Simulation summary

| Formula | Symmetry | System | Theory | Remark | Result | measured |
|---|---|---|---|---|---|---|
| K<sub>3</sub>Ag<sub>3</sub>P<sub>2</sub> | R-3m, no. 166 | - | PBEsol | without LO-TO splitting | highest zone-center phonon 322 cm⁻¹ | - |
| Ga2AlP2N | Imm2 | - | HSE06 | - | calculated smallest direct gap 1.292 eV | - |
| LiN3 | C2/m | - | WC | doubtful: it includes the strain energy of another functional's geometry | formation energy -0.17 eV per atom | formation enthalpy = 10.8 kJ/mol (298 K) |
| MnPt7 | Fm-3m | - | LDA | not the ground state; doubtful: it includes the strain energy of another functional's geometry | formation energy -0.07 eV per atom | - |
| Cs2PtF6 | Fm-3m | - | LDA | - | volume 18.1 Å³ per atom | - |
| In<sub>4</sub>Sn<sub>3</sub>Pb | C222, no. 21 | - | AM05 | - | volume 27.1 Å³ per atom | - |
| Ag7Sn | Fm-3m | +0.5% biaxial strain in the (111) plane | r2SCAN | - | lattice constant a 8.335 Å; density 10.03 g/cm³; mean distance to the nearest neighbour 2.938 Å; shortest distance from Ag to its first shell of neighbours 2.938 Å; longest distance from Ag to its first shell of neighbours 2.955 Å; strain normal to the (111) plane -0.376 % | - |
| NiZnGe | P4/nmm, no. 129 | - | MACE-MPA-0 (machine-learned potential) | - | formation energy -0.19 eV per atom | - |
| Sc<sub>2</sub>S<sub>2</sub>Te | Immm, no. 71 | - | r2SCAN | - | hole mass (harmonic mean over directions) 0.292 m_e | - |
| MgCdZn4Se2Te4 | C222 | +2.4% shear strain between [100] and [010] | PBEsol | - | lowest optical phonon at the zone centre (negative if imaginary) 40.11 cm⁻¹ | - |
| TiHfZr2 | P4/mmm | - | PBEsol+SOC | - | formation energy 0.07 eV per atom | - |
| Ca2SF2 | I4/mmm | - | SevenNet-l3i5+D3(BJ) (machine-learned potential) | - | formation energy -3.26 eV per atom | - |
| Al<sub>3</sub>PAs<sub>2</sub> | I-4m2, no. 119 | - | PBEsol | doubtful | electron effective mass 0.32 electron masses | - |
| ZnIn<sub>2</sub>S<sub>2</sub>Se<sub>2</sub> | P1, no. 1 | at 2 GPa | r2SCAN | - | lowest optical phonon at the zone centre (negative if imaginary) 73.58 cm⁻¹ | - |
| BIBO (BiB<sub>3</sub>O<sub>6</sub>) | - | - | PET-OMAD-S (machine-learned potential) | - | volume 11.6 Å³ per atom | volume = 11.13 Å³/atom (diffraction) |
| Rb<sub>2</sub>AuCuSe<sub>2</sub> | C2/m, no. 12 | uniaxially strained by -2% along [001] | r2SCAN | - | lowest optical phonon at the zone centre (negative if imaginary) 26.87 cm⁻¹; mean electronic relative permittivity 4.522; long-wavelength refractive index (mean over directions) 2.127 | - |
| VIn<sub>3</sub>O<sub>4</sub>Cl<sub>4</sub> | Fmm2, no. 42 | - | HSE06+D3(BJ) | - | volume 18.2 Å³ per atom | - |
| Co<sub>2</sub>FeAl | Fm-3m, no. 225 | uniaxially strained by -0.75% along [111] | PBEsol+DMFT | - | largest lasting moment of a d shell in the paramagnet 2.559 μB; largest instantaneous moment of a d shell 2.773 μB | - |
| BeMgSn<sub>2</sub>Sb<sub>4</sub> | I-42m, no. 121 | - | rVV10 | - | bulk modulus 41 GPa | - |
| TlCdInBr<sub>6</sub> | P312, no. 149 | - | r2SCAN | - | volume 35.0 Å³ per atom | - |
| InSe | Pnnm | - | PBEsol | doubtful: it relaxed to a cell whose proportions differ from the given one's by over 8% | highest zone-centre vibration of the computed cell 223.2 cm⁻¹ | - |
| Cd<sub>2</sub>Pb<sub>2</sub>STe<sub>3</sub> | P3m1, no. 156 | - | HSE06 | - | formation energy -0.46 eV per atom | - |
| ScTiSi | P4/nmm, no. 129 | - | mBEEF | doubtful: it includes the strain energy of another functional's geometry | formation energy -0.69 eV per atom | - |
| Ti<sub>8</sub>Pb<sub>3</sub>Ge | Imm2, no. 44 | - | r2SCAN+SOC | doubtful: it includes the strain energy of another functional's geometry | energy of mixing from Ti2Ge and Ti2Pb in the P63/mmc structure 14.09 meV/atom | - |